Task: estimate the DFT-HSE06 result for Ag2 B1 Ga1 O4 in I-4, no. 82 ((001) plane strained biaxially by +0.75%).
Answer: average volume per atom 11.3 Å³ per atom

Q: What does r²SCAN-L give for Sn2 Te1 in P6_3/mmc, no. 194?
A: The average volume per atom is 30.9 Å³ per atom.

Q: What does GFN1-xTB (tight binding) give for Al3 As4 In1 in P-43m, no. 215 (-1.6% uniaxial strain parallel to [001])?
A: The average volume per atom is 22.5 Å³ per atom.

Q: What does DFT-HSE06 give for Au3 Ru1 in Cmmm, no. 65?
A: The transverse elastic wave velocity in the polycrystal is 1.874 km s⁻¹ and the Θ_D (elastic) is 246.8 K.

Task: estimate the TM result for C2 Ge1 Si1 in P-4m2, no. 115 ((001) plane strained biaxially by -1.2%).
Answer: strain energy E_s 4.459 meV atom⁻¹ and average in-plane stress (σ_xx + σ_yy)/2 (tensile > 0) -5.231 GPa

Task: estimate the DFT-HSE06 result for NbGa in Cmcm (-1.5% biaxial strain in the (010) plane, other dimensions held) (remark: without LO-TO splitting).
Answer: highest-frequency Γ mode without LO–TO splitting 322 cm⁻¹

Task: estimate the DFT-HSE06 result for Mg1 O2 Zn1 in P4/mmm, no. 123 (at 5 gigapascals).
Answer: calculated smallest valence-to-conduction band gap at the same k-point 4.802 eV
In the lab, Mg1 O2 Zn1 (alloy, P63mc) shows a band gap of 4.5 eV (film).

Task: estimate the evGW0@r²SCAN result for YScCu2Te4 in P2/m.
Answer: calculated band gap 0.99 eV

Q: What does DFT-r2SCAN give for Cu1 Zn2 Zr3 in P4/mmm, no. 123?
A: The E_f is -0.24 eV per atom.

Task: estimate the r²SCAN+rVV10 result for In1 S6 Sb2 Sc1 in R3m, no. 160 ((0001) plane strained biaxially by -1.5%).
Answer: strain energy E_s 4.431 meV atom⁻¹ and average in-plane stress (σ_xx + σ_yy)/2 (tensile > 0) -2.076 GPa

Q: What does Tersoff (force field) give for 4H-silicon carbide ([0001]–[1-100] shear strain: +1.5%)?
A: The strain energy E_s is 1.161 meV atom⁻¹ and the shear stress is 2.394 GPa.

Task: estimate the DFT-HSE06 result for Au1 Li1 Lu2 O2 Te2 in P-4m2, no. 115.
Answer: calculated smallest valence-to-conduction band gap at the same k-point 1.729 eV